{"formula": "orthorhombic ordered TiNCl0.5Br0.5", "sg": "Pmm2", "case": "2D form, 2 ML", "xc": "PBE+D3(BJ)", "remark": "doubtful", "ionization energy [eV]": 5.74}
{"formula": "rhombohedral S1 Se1 W1", "sg": "R3m", "case": "2D form, 3 ML", "xc": "HSE06@PBE", "remark": "doubtful", "ionization energy [eV]": 3.96}
{"formula": "α-germanium monosulfide", "case": "2D form, 2 ML", "xc": "r2SCAN", "ionization energy [eV]": 5.09, "observed": "GeS (orthorhombic (GeS-type, Pnma)): ionisation energy 5.7 eV (photoemission)"}
{"formula": "H4NF", "sg": "P63mc", "case": "(10-10) surface, 3.8 Å film", "xc": "HSEsol", "ionization energy [eV]": 7.99}
{"formula": "thenardite (Na2SO4)", "sg": "Fddd", "case": "(010) surface, 12.2 Å film", "xc": "HSE06@PBE", "ionization energy [eV]": 7.81}
{"formula": "carbon dioxide", "case": "film, in (0001) orientation,, about 8 Å thick, with selenium in place of the outermost oxygen", "xc": "PBEsol", "ionization energy [eV]": 5.04}
{"formula": "Ge2SSe", "sg": "P21/m", "case": "sheet, 1 layer", "xc": "LDA", "ionization energy [eV]": 5.07, "observed": "Ge2SSe (alloy, Pnma): ionisation energy 5.6 eV (XPS)"}
{"formula": "(001)-oriented monoclinic Na1 O6 Sc1 Si2 surface", "sg": "C2/c", "case": "film thickness 7.7 Å", "xc": "LDA", "ionization energy [eV]": 5.84}
{"formula": "(10-10)-oriented wurtzite copper(I) chloride surface", "sg": "P6_3mc", "case": "film thickness 9.9 Å", "xc": "BLYP", "ionization energy [eV]": 5.29}
{"formula": "Cs2HfS3", "sg": "P21/m", "case": "(010) surface, 7.7 Å film", "xc": "HSE06@PBE", "ionization energy [eV]": 4.99}
{"formula": "(11-20)-oriented trigonal ordered Na1.5Li1.5Sb surface", "sg": "P3m1", "case": "film thickness 5.1 Å", "xc": "HSE06@PBE", "remark": "doubtful: the k-mesh, or the interpolation on it, may be too coarse", "ionization energy [eV]": 2.79}
{"formula": "LiSi2N3", "sg": "Cmc21", "case": "(110) surface, 9.1 Å film", "xc": "HSE06@PBE", "ionization energy [eV]": 6.42}
{"formula": "(010)-oriented monoclinic ordered In0.5Ga0.25Al0.25Sb surface", "sg": "Cm", "case": "film thickness 9.1 Å", "xc": "r2SCAN+D3(BJ)", "ionization energy [eV]": 4.87}
{"formula": "Mo2S3Se", "sg": "C2/m", "case": "sheet, 1 layer", "xc": "LDA", "remark": "doubtful", "ionization energy [eV]": 6.07}
{"formula": "(10-10)-oriented aluminum nitride surface", "case": "film thickness 10.8 Å", "xc": "PBE", "ionization energy [eV]": 5.64, "observed": "AlN (P63mc): ionisation energy 9.5 eV (air-exposed epitaxial film, unchanged after sputter and anneal, synchrotron ARUPS)"}
{"formula": "rhombohedral molybdenum disulfide", "case": "2D form, 2 ML", "xc": "LDA", "remark": "doubtful", "ionization energy [eV]": 5.64, "observed": "MoS2 (2H monolayer, P63/mmc): ionisation energy 6.02 eV (monolayer, UPS)"}
{"formula": "SnPtTeSSe2", "case": "sheet", "xc": "PBEsol", "remark": "doubtful", "ionization energy [eV]": 5.36}
{"formula": "(11-20)-oriented trigonal ordered InP0.5As0.5 surface", "sg": "P3m1", "case": "film thickness 8.4 Å", "xc": "BLYP", "ionization energy [eV]": 4.98}
{"formula": "InGaAs2", "sg": "P3m1", "case": "(11-20) surface, 8.3 Å film", "xc": "LDA", "ionization energy [eV]": 5.34}
{"formula": "Hf1 S1 Se1", "case": "2D form", "xc": "SCAN", "ionization energy [eV]": 6.00}
{"formula": "GaAl2N3", "sg": "P3m1", "case": "(11-20) surface, 4.7 Å film", "xc": "PBE+D3", "ionization energy [eV]": 5.25}
{"formula": "monoclinic ordered In0.75Ga0.25Se", "sg": "Cm", "case": "2D form, 2 ML", "xc": "revPBE+D3(BJ)", "remark": "doubtful", "ionization energy [eV]": 5.68}
{"formula": "F4 Ga1 Rb1", "case": "film, in (100) orientation,, slab thickness of about 7 Å, indexed in the ordered cell, F atoms nearest the surface replaced with H", "xc": "HSE06@PBE", "ionization energy [eV]": 8.51}
{"formula": "Bi2 Ge1 Te4", "case": "2D form, biaxially strained in-plane by +3%", "xc": "HSE06", "remark": "doubtful: the step to a band edge, which was taken from another method's bands, may not hold here", "ionization energy [eV]": 5.04}
{"formula": "SnGeSi", "sg": "P3m1", "case": "(11-20) surface, 4.2 Å film, hydrogen-capped", "xc": "PBE", "ionization energy [eV]": 4.93}
{"formula": "(010)-oriented monoclinic ordered Al0.75In0.25P0.5Sb0.5 surface", "sg": "Cm", "case": "film thickness 4.2 Å", "xc": "r2SCAN", "ionization energy [eV]": 5.63}
{"formula": "(010)-oriented monoclinic ordered AlP0.25As0.5Sb0.25 surface", "sg": "Cm", "case": "film thickness 10.2 Å", "xc": "r2SCAN", "ionization energy [eV]": 5.48}
{"formula": "Ga2AlAs3", "sg": "Imm2", "case": "(100) surface, 6.1 Å film", "xc": "rSCAN", "ionization energy [eV]": 5.45}
{"formula": "CaZnBiF", "sg": "P4/nmm", "case": "(100) surface, 4.2 Å film", "xc": "LDA", "ionization energy [eV]": 3.27}
{"formula": "(110)-oriented indium antimonide surface", "case": "film thickness 11.7 Å", "xc": "BLYP", "ionization energy [eV]": 4.30, "observed": "ionisation energy 4.84 eV (single crystal, (110) face, 1x1 surface)"}
{"formula": "WMoO6", "sg": "Pm", "case": "sheet, 1 layer", "xc": "r2SCAN", "remark": "doubtful", "ionization energy [eV]": 8.49}
{"formula": "orthorhombic ordered Sn0.5Ge0.5S", "sg": "Pmc2_1", "case": "2D form, 4 ML", "xc": "rev-vdW-DF2", "remark": "doubtful", "ionization energy [eV]": 3.75}